## RuPt7 (Fm-3m)
r2SCAN results
largest atomic magnetic moment: 1.88 μ_B
magnetization: 0.00 T
modulus of the electron spin polarization P(E$_{F}$): 0.00 %
energy of the lowest non-ferromagnetic order relative to the ferromagnetic state: -129 meV per magnetic atom

## Zn$_{4}$MoTi$_{5}$ (P4/mmm, #123)
r2SCAN results
largest atomic magnetic moment: 0.67 μ_B
magnetization: 0.00 T
modulus of the electron spin polarization P(E$_{F}$): 0.00 %
energy of the lowest non-ferromagnetic order relative to the ferromagnetic state: -14 meV per magnetic atom

## GdNiC2 (Amm2)
r2SCAN results
largest atomic magnetic moment: 6.99 μ_B
magnetization: 0.00 T
modulus of the electron spin polarization P(E$_{F}$): 0.00 %
energy of the lowest non-ferromagnetic order relative to the ferromagnetic state: -7 meV per magnetic atom

## Nb$_{2}$Ti$_{3}$Ni$_{3}$Li$_{4}$O$_{16}$ (Cm, #8)
r2SCAN+U results
largest atomic magnetic moment: 1.67 μ_B
magnetization: 0.00 T
energy of the lowest non-ferromagnetic order relative to the ferromagnetic state: -3 meV per magnetic atom

## Mn$_{2}$CaGe$_{2}$ (I4/mmm, #139)
r2SCAN results
largest atomic magnetic moment: 3.68 μ_B
magnetization: 0.00 T
modulus of the electron spin polarization P(E$_{F}$): 0.00 %
energy of the lowest non-ferromagnetic order relative to the ferromagnetic state: -186 meV per magnetic atom
experiment: ordered moment = 2.67 μB (for Mn, 2 K, neutron powder diffraction)

## Al$_{2}$Tc (Fddd, #70)
r2SCAN results
largest atomic magnetic moment: 0.68 μ_B
magnetization: 0.21 T
modulus of the electron spin polarization P(E$_{F}$): 19 %
energy of the lowest non-ferromagnetic order relative to the ferromagnetic state: 28 meV per magnetic atom

## Y$_{4}$C$_{2}$F (R3m, #160)
HSE06 results
remark: the magnetic order is undecided
largest atomic magnetic moment: 0.08 μ_B
magnetization: 0.02 T

## CrMgB$_{4}$ (Pbam, #55)
r2SCAN results
largest atomic magnetic moment: 1.85 μ_B
magnetization: 0.00 T
energy of the lowest non-ferromagnetic order relative to the ferromagnetic state: -184 meV per magnetic atom